Simulation summary

formula & symmetry & case & functional & remark & volume per atom [Å3/atom] & lab value \\
\hline
Fe$_3$Ta$_2$La & P4/mmm & spin polarisation off & DFT (PBEsol) & - & 15.6 & - \\
RhIr$_3$CaBa & R$\bar{3}$m & - & SG4 & - & 18.5 & - \\
Co$_6$Nb$_4$Ta$_3$ & R$\bar{3}$m & -0.75% biaxial strain parallel to (0001) & DFT (PBEsol) & - & 13.7 & - \\
Co$_3$Sr$_2$O$_3$S$_2$ & Pbam & - & DFT (PBEsol) & not the ground state & 13.5 & - \\
La$_6$Sb$_3$PSe$_2$ & C2/m & - & HSE06 hybrid DFT & - & 31.3 & - \\
NiCaSi$_3$ & Cmmm & - & TM & - & 16.3 & - \\
Al$_6$CuRu$_2$ & C2/m & uniaxial strain ∥ [100]: -1.2% & SevenNet-l3i5 (machine-learned potential) & doubtful: it relaxed to a cell whose proportions differ from the given one's by over 8% & 14.0 & - \\
Ag8Sn3 & C2/m & - & SevenNet-0 (machine-learned potential) & - & 19.8 & - \\
Pt$_3$CoGeSi$_3$ & Pm & -2.4% biaxial strain parallel to (010) & DFT (PBEsol) & - & 14.0 & - \\
Hf$_3$MgN$_4$ & I4/mmm & - & r2SCAN meta-GGA & - & 11.2 & - \\
Ni$_2$ZrSi$_2$ & I4/mmm & -1% biaxial strain parallel to (100) & DFT (PBEsol) & - & 13.3 & unstrained Ni2ZrSi2 (I4/mmm): volume 13.61 Å³/atom (diffraction) \\
tetragonal ordered Tl$_2$Cd$_{0.5}$Hg$_{0.5}$SiSe$_4$ & P-42m, #111 & - & DFT (PBEsol) & - & 26.2 & - \\
Ca3GeO5 & P-43m & -1.5% biaxial strain in the (001) plane & DFT-LDA & - & 13.7 & - \\
In3GaTe3Se & Cm & +0.75% uniaxial strain along [010] & DFT (PBEsol) & - & 27.0 & - \\
C14H14N4O6 & P-1 & +1.5% uniaxial strain along [100] & r2SCAN+D3(BJ) & - & 8.7 & unstrained C14H14N4O6 (P-1): volume 9.12 Å³/atom (100 K, diffraction) \\
BaSi4O9 & C2 & - & r2SCAN meta-GGA & - & 11.4 & - \\
CaSrNI & P$\bar{3}$m1 & - & PET-OMat-S (machine-learned potential) & - & 25.2 & - \\
BST 50/50 & Pmm2 & - & rigid-ion Morse (force field) & doubtful & 12.4 & - \\
Ga$_4$BPAs$_4$ & Imm2 & -1% biaxial strain parallel to (100) & r2SCAN meta-GGA & - & 20.0 & - \\
Bi$_2$InLa & P6/mmm & - & MACE-MPA-0 (machine-learned potential) & - & 33.4 & - \\
HfHgN$_2$ & P3m1 & - & B3PW91 & - & 14.0 & - \\
CdAlBr5 & Immm & - & PET-MAD-S 1.6 (machine-learned potential) & - & 30.2 & - \\
AlGa$_4$N$_2$As$_3$ & R3m & uniaxial strain ∥ [1$\bar{1}$00]: +1% & r2SCAN meta-GGA & - & 17.8 & - \\
CuCo & P3m1 & - & DFT (PBEsol) & - & 10.9 & - \\
SnGe$_4$S$_3$Te$_2$ & R3m & +2.4% biaxial strain parallel to (0001) & PET-OMAD-S (machine-learned potential) & - & 23.2 & - \\
Al5NAs2Sb2 & R3m & - & DFT (PBEsol) & - & 22.6 & - \\
CaSi$_4$O$_4$ & I4$_1$/amd & - & r2SCAN meta-GGA & - & 21.1 & - \\
Cu$_4$Ti$_2$HfSi$_4$ & Imm2 & -1% biaxial strain parallel to (010) & r2SCAN meta-GGA & - & 13.7 & - \\
BaCuPb2 & Cmcm & - & HSE06 hybrid DFT & - & 29.9 & - \\
Mg2CdZnTe4 & I-42m & -1% biaxial strain in the (001) plane & PET-MAD-S 1.6+D3(BJ) (machine-learned potential) & - & 31.8 & - \\
Sn$_3$Sc$_5$ & P6$_3$/mcm & - & MACE-MPA-0 (machine-learned potential) & - & 23.6 & volume 22.85 Å³/atom (diffraction) \\
CrZr$_8$ & I4/mmm & - & PET-OMat-S (machine-learned potential) & - & 21.7 & - \\